DFT results

[DFT-PBEsol] MgZnO2 (R3m): shear modulus (Hill average) = 42.76 GPa, Young's modulus (Hill average) = 115.8 GPa, elastic constant C11 = 214.1 GPa, elastic constant C12 = 104.4 GPa, elastic constant C13 = 83.95 GPa
[PET-OMAD-S (machine-learned potential)] La3Ge2N3O4 (Immm): shear modulus (Hill average) = 110.9 GPa, Young's modulus (Hill average) = 283.2 GPa, Poisson's ratio (Hill average) = 0.277, longitudinal speed of sound in a polycrystal = 7.000 km/s, transverse speed of sound in a polycrystal = 3.886 km/s, elastic Debye temperature = 553.9 K
[MACE-MPA-0 (machine-learned potential)] V3WC4 (Pm-3m): shear modulus (Hill average) = 171.9 GPa, Young's modulus (Hill average) = 444.9 GPa, elastic constant C11 = 699.4 GPa, elastic constant C12 = 190.9 GPa, elastic constant C44 = 131.6 GPa
[DFT-PBEsol] Sr6GeN2S (P4/mmm): shear modulus (Hill average) = 32.75 GPa, Young's modulus (Hill average) = 80.08 GPa, elastic constant C11 = 102.0 GPa, elastic constant C12 = 21.02 GPa, elastic constant C13 = 20.07 GPa, elastic constant C33 = 106.7 GPa
[PET-OMAD-S (machine-learned potential)] TiWAl6 (P4/mmm): shear modulus (Hill average) = 62.76 GPa, Young's modulus (Hill average) = 161.3 GPa, elastic constant C11 = 174.7 GPa, elastic constant C12 = 147.3 GPa, elastic constant C13 = 57.14 GPa, elastic constant C33 = 251.9 GPa
[SevenNet-l3i5 (machine-learned potential)] Pt4Bi7Sb (R3): shear modulus (Hill average) = 14.25 GPa, Young's modulus (Hill average) = 40.55 GPa, elastic constant C11 = 104.5 GPa, elastic constant C12 = 77.45 GPa, elastic constant C13 = 78.20 GPa, elastic constant C33 = 111.0 GPa
[DFT-PBEsol] In3GaN4 (Pm): shear modulus (Hill average) = 61.79 GPa, Young's modulus (Hill average) = 162.2 GPa, Poisson's ratio (Hill average) = 0.313, Vickers hardness (empirical estimate) = 9.330 GPa, longitudinal speed of sound in a polycrystal = 5.782 km/s, transverse speed of sound in a polycrystal = 3.017 km/s
[DFT-PBEsol] B2SbAs (P-4m2): shear modulus (Hill average) = 101.6 GPa, Young's modulus (Hill average) = 237.8 GPa, elastic constant C11 = 266.7 GPa, elastic constant C12 = 23.69 GPa, elastic constant C13 = 67.41 GPa
[DFT-PBEsol] PbSrSn2O6 (P4/mmm): shear modulus (Hill average) = 89.86 GPa, Young's modulus (Hill average) = 227.0 GPa, elastic constant C11 = 299.2 GPa, elastic constant C12 = 90.08 GPa, elastic constant C13 = 89.70 GPa
[EAM (force field)] Co2NiPt3 (P-3m1): shear modulus (Hill average) = 40.24 GPa, Young's modulus (Hill average) = 113.9 GPa, elastic constant C11 = 323.3 GPa, elastic constant C12 = 190.4 GPa, elastic constant C13 = 161.2 GPa, elastic constant C33 = 354.6 GPa
[SevenNet-l3i5 (machine-learned potential)] PbMg3Se2Te2 (Pm): shear modulus (Hill average) = 5.76 GPa, Young's modulus (Hill average) = 16.27 GPa, Poisson's ratio (Hill average) = 0.411, longitudinal speed of sound in a polycrystal = 2.996 km/s, transverse speed of sound in a polycrystal = 1.164 km/s, elastic Debye temperature = 121.5 K
[rev-vdW-DF2] boron nitride (P-6m2): shear modulus (Hill average) = 96.32 GPa, Young's modulus (Hill average) = 235.1 GPa, elastic constant C11 = 889.1 GPa, elastic constant C12 = 201.2 GPa, elastic constant C13 = -0.58 GPa; vs experimental value: BN (cubic (c-BN), F-43m): shear modulus 405 GPa; BN (hexagonal, P63/mmc): Young's modulus 35 GPa (ceramic, hot-pressed, perpendicular to pressing direction)
[SevenNet-0 (machine-learned potential)] HgTe (F-43m): shear modulus (Hill average) = 8.54 GPa, Young's modulus (Hill average) = 23.56 GPa, elastic constant C11 = 39.10 GPa, elastic constant C12 = 29.45 GPa, elastic constant C44 = 12.51 GPa, Poisson's ratio (Hill average) = 0.380; vs experimental value: shear modulus 14.7 GPa, Young's modulus 39.4 GPa (290 K, Hill average from single-crystal stiffnesses), C11 53.6 GPa (cubic), C12 38.1 GPa (zincblende, 290 K), C44 21.23 GPa (sphalerite, 300 K), Poisson's ratio 0.344 (isotropic average of measured elastic constants)
[PET-OMAD-S (machine-learned potential)] Ba2Cu2PSb (P-6m2): shear modulus (Hill average) = 27.85 GPa, Young's modulus (Hill average) = 71.06 GPa, elastic constant C11 = 99.49 GPa, elastic constant C12 = 44.16 GPa, elastic constant C13 = 32.91 GPa, elastic constant C33 = 68.17 GPa
[PET-OMat-S (machine-learned potential)] KSc3VP4 (P-43m): shear modulus (Hill average) = 3.33 GPa, Young's modulus (Hill average) = 9.75 GPa, elastic constant C11 = 65.27 GPa, elastic constant C12 = 36.82 GPa, elastic constant C44 = 0.43 GPa
[PET-OMat-S (machine-learned potential)] CeZrNi4 (F-43m): shear modulus (Hill average) = 43.29 GPa, Young's modulus (Hill average) = 116.9 GPa, elastic constant C11 = 175.3 GPa, elastic constant C12 = 108.1 GPa, elastic constant C44 = 51.26 GPa
[MACE-MPA-0 (machine-learned potential)] YSc2N3 (P-3m1): shear modulus (Hill average) = 145.7 GPa, Young's modulus (Hill average) = 346.8 GPa, elastic constant C11 = 379.6 GPa, elastic constant C12 = 90.79 GPa, elastic constant C13 = 86.88 GPa, elastic constant C33 = 392.3 GPa
[PET-MAD-S 1.6 (machine-learned potential)] TaVCN (Cm): shear modulus (Hill average) = 189.3 GPa, Young's modulus (Hill average) = 460.8 GPa, Poisson's ratio (Hill average) = 0.217, longitudinal speed of sound in a polycrystal = 7.027 km/s, transverse speed of sound in a polycrystal = 4.225 km/s, elastic Debye temperature = 643.7 K
[DFT-PBE] GaYN2 (P3m1): shear modulus (Hill average) = 38.22 GPa, Young's modulus (Hill average) = 103.5 GPa, elastic constant C11 = 176.1 GPa, elastic constant C12 = 83.92 GPa, elastic constant C13 = 94.99 GPa
[MACE-MPA-0 (machine-learned potential)] MnCo3 (P-6m2): shear modulus (Hill average) = 91.53 GPa, Young's modulus (Hill average) = 235.6 GPa, elastic constant C11 = 321.4 GPa, elastic constant C12 = 148.0 GPa, elastic constant C13 = 89.23 GPa, elastic constant C33 = 363.4 GPa
[EAM (force field)] TiWAl (P-6m2): shear modulus (Hill average) = 24.97 GPa, Young's modulus (Hill average) = 70.56 GPa, elastic constant C11 = 215.4 GPa, elastic constant C12 = 122.4 GPa, elastic constant C13 = 66.45 GPa, elastic constant C33 = 273.9 GPa
[DFT-PBEsol] zinc-blende tin carbide: shear modulus (Hill average) = 88.24 GPa, Young's modulus (Hill average) = 217.4 GPa, elastic constant C11 = 210.3 GPa, elastic constant C12 = 97.38 GPa, elastic constant C44 = 119.1 GPa
[MACE-MPA-0 (machine-learned potential)] RuCoNi (C2/m): shear modulus (Hill average) = 106.0 GPa, Young's modulus (Hill average) = 275.3 GPa, Poisson's ratio (Hill average) = 0.299, longitudinal speed of sound in a polycrystal = 6.061 km/s, transverse speed of sound in a polycrystal = 3.248 km/s, elastic Debye temperature = 471.1 K
[DFT-PBEsol] sodium scandium tetrafluoride (Cmmm), at 1 gigapascals: shear modulus (Hill average) = 21.62 GPa, Young's modulus (Hill average) = 57.26 GPa
[GFN1-xTB (tight binding)] wurtzite SiGe (P63mc): shear modulus (Hill average) = 37.59 GPa, Young's modulus (Hill average) = 96.75 GPa, energy relative to the Pmma structure = 30.22 meV/atom, Poisson's ratio (Hill average) = 0.287, Vickers hardness (empirical estimate) = 5.676 GPa
[MEAM (force field)] hcp iridium (P63/mmc): shear modulus (Hill average) = 222.1 GPa, Young's modulus (Hill average) = 555.4 GPa, energy relative to the fcc structure = 39.87 meV/atom, Poisson's ratio (Hill average) = 0.251, longitudinal speed of sound in a polycrystal = 5.442 km/s, transverse speed of sound in a polycrystal = 3.139 km/s; vs experimental value: Ir (Fm-3m): Young's modulus 530 GPa; Ir (cubic, Fm-3m): longitudinal speed of sound 5.416 km/s (0 K); Ir (fcc, Fm-3m): shear modulus 220 GPa, Poisson's ratio 0.26 (298 K, annealed), transverse speed of sound 3050 m/s
[MACE-MPA-0 (machine-learned potential)] Co2MoVP4 (P-6m2): shear modulus (Hill average) = 103.7 GPa, Young's modulus (Hill average) = 266.4 GPa, elastic constant C11 = 315.0 GPa, elastic constant C12 = 164.7 GPa, elastic constant C13 = 139.7 GPa, elastic constant C33 = 339.0 GPa
[DFT-PBE] SrCaO2 (R-3m): shear modulus (Hill average) = 61.89 GPa, Young's modulus (Hill average) = 151.5 GPa, elastic constant C11 = 172.2 GPa, elastic constant C12 = 52.06 GPa, elastic constant C13 = 48.51 GPa
[SevenNet-0 (machine-learned potential)] In6GaP7 (R3m): shear modulus (Hill average) = 29.18 GPa, Young's modulus (Hill average) = 74.88 GPa, elastic constant C11 = 97.43 GPa, elastic constant C12 = 38.35 GPa, elastic constant C13 = 35.85 GPa, elastic constant C33 = 102.6 GPa
[PET-OMat-S+D3(BJ) (machine-learned potential)] layered hexagonal scandium nitride: shear modulus (Hill average) = 74.82 GPa, Young's modulus (Hill average) = 194.9 GPa, Poisson's ratio (Hill average) = 0.303, longitudinal speed of sound in a polycrystal = 8.473 km/s, transverse speed of sound in a polycrystal = 4.506 km/s, elastic Debye temperature = 632.9 K; vs experimental value: ScN (Fm-3m): Debye temperature 721 K
[PBEsol+D3(BJ)] wurtzite indium arsenide (remark: doubtful): shear modulus (Hill average) = 23.55 GPa, Young's modulus (Hill average) = 62.70 GPa, elastic constant C11 = 94.78 GPa, elastic constant C12 = 52.89 GPa, elastic constant C13 = 35.90 GPa, elastic constant C33 = 117.6 GPa; vs experimental value: InAs (F-43m): shear modulus 28 GPa, Young's modulus 74 GPa
[PET-MAD-S 1.6 (machine-learned potential)] HfTaC2 (Pm): shear modulus (Hill average) = 154.7 GPa, Young's modulus (Hill average) = 381.2 GPa, Poisson's ratio (Hill average) = 0.232, longitudinal speed of sound in a polycrystal = 5.714 km/s, transverse speed of sound in a polycrystal = 3.375 km/s, elastic Debye temperature = 490.1 K; vs experimental value: HfTaC2 (alloy, Fm-3m): Young's modulus 549 GPa (95.7% dense)